First-principles data

Within HSE06+D3, CdI2-type silicon(IV) sulfide is found to have a volume of 17.2 Å³ per atom. As measured, SiS2 (I-42d) has a volume of 21.34 Å³/atom (diffraction).